1. lanthanum oxide bromide (LaOBr) (P4/nmm), under 1 GPa: optB88-vdW volume per atom 21 Å3/atom; vs experiment: LaOBr (P4/nmm) at ambient pressure: volume = 21.31 Å³/atom (diffraction)
2. Fe₇Al₂ (P-3m1), under 9 GPa: DFT (PBEsol) (remark: without LO-TO splitting) highest phonon wavenumber at q = 0 (without LO–TO splitting) 397 1/cm
3. Ti5ZnAl4 (P4/mmm): DFT (PBEsol) compression modulus 121 GPa
4. K2NaRhH6 (P-3m1): MACE-MPA-0 (machine-learned potential) volume per atom 17 Å3/atom
5. TaReS₃Te (P3m1): DFT-LDA heat of formation -0.7 eV per atom
6. NbRuIrMo (Pmmm): vdW-DF3-opt2 volume per atom 15 Å3/atom
7. AgCu₂Ti (I-4m2): PET-OMat-S (machine-learned potential) minimum optical phonon frequency ω_min at the Γ point (imaginary modes negative) 129.5 1/cm
8. BaPdAg2 (R-3m): HSE06 hybrid DFT minimum optical phonon frequency ω_min at the Γ point (imaginary modes negative) 38.40 1/cm
9. ordered CdS₀.₅Te₀.₅ (P-4m2): DFT (PBEsol) volume per atom 29 Å3/atom
10. LaNiSb2 (P4/nmm), +0.5% biaxial strain in the (110) plane: HSE06 hybrid DFT average DOS within approximately ±0.2 eV of the Fermi level 0.410 states/eV per atom, ΔE vs. the undeformed cell 0.552 meV atom⁻¹, mean in-plane normal stress in the tension-positive convention 0.679 GPa
11. GeSi₈C (R3m): r2SCAN meta-GGA heat of formation 0.2 eV per atom
12. ScWN₃ (Pm), in the YWN₃ lattice: DFT (PBEsol) calculated VBM–CBM gap 0.5 eV
13. zinc metasilicate (ZnSiO₃) (Pm-3m): SCAN heat of formation -2.0 eV per atom; vs experiment: ZnSiO3 (orthorhombic, Pbca): formation enthalpy = -1232 kJ/mol
14. full-Heusler FeCo₂Ge, uniaxially strained by -0.8% along [111]: DFT (PBEsol) minimum optical phonon frequency ω_min at the Γ point (imaginary modes negative) 210.4 1/cm
15. cubic trihafnium tetranitride, uniaxially strained by -3% along [110]: PET-OMAD-S (machine-learned potential) volume per atom 10 Å3/atom; vs experiment: unstrained Hf3N4 (I-43d): volume = 10.75 Å³/atom (diffraction)
16. ordered TiS₀.₅Se₁.₅ (P-3m1): r2SCAN+rVV10 heat of formation -1.4 eV per atom
17. Zn4S2SeTe (P-4m2): r2SCAN meta-GGA minimum optical phonon frequency ω_min at the Γ point (imaginary modes negative) 54.89 1/cm, lattice thermal conductivity (κ_xx + κ_yy + κ_zz)/3 at 300 K 12.36 W/(m·K), lattice thermal conductivity perpendicular to the c axis at 300 K 13.69 W/(m·K), lattice thermal conductivity κ_L along c at 300 K 9.716 W/(m·K), isotopically pure lattice thermal conductivity κ_pure at 300 K, averaged over x, y and z 12.90 W/(m·K)
18. aluminium antimonide (AlSb): LAK volume per atom 31 Å3/atom; vs experiment: volume = 28.86 Å³/atom (diffraction)
19. ScTi₂B₄ (Immm): HSE06 hybrid DFT average DOS within approximately ±0.2 eV of the Fermi level 0.319 states/eV per atom
20. K2GaH5 (P4/mmm): HSE06 hybrid DFT calculated VBM–CBM gap 2.1 eV
21. Li3AgTe (P63/m): DFT (PBEsol) heat of formation -0.4 eV per atom
22. Hf₃FeCo₂Pt₆ (C2/m): WC net magnetic moment μ 0.3 μB/atom
23. In2Al3N4Sb (R3m): r2SCAN meta-GGA calculated VBM–CBM gap 0.0 eV
24. Lu₂OSeF₂ (R-3m), (11-20) biaxial strain, ε_∥ = +2%, ε_⊥ = 0: HSE06 hybrid DFT calculated E_g^dir 3.556 eV